{"formula": "β-CdH2O2", "case": "2D sheet, number of layers: 2", "xc": "r2SCAN meta-GGA", "ionization potential [eV]": 4.54}
{"formula": "Cu3SbSe4", "sg": "I-42m", "xc": "GGA-PBE", "lattice constant a [Å]": 5.722, "lattice constant c [Å]": 11.41, "lab value": "a = 5.658, c = 11.258 Å (polycrystal, XRD)"}
{"formula": "ordered Sc0.6In0.4N", "sg": "Immm", "xc": "PET-OMAD-S (machine-learned potential)", "volume [Å³ per atom]": 11.7}
{"formula": "K3 Nb2 O9 Ta1", "sg": "Amm2", "case": "neutral K monovacancy (V_K) (site 1 of 2), 30-atom cell, μi = μi(pure element)", "xc": "SevenNet-l3i5 (machine-learned potential)", "defect formation energy [eV]": 4.06}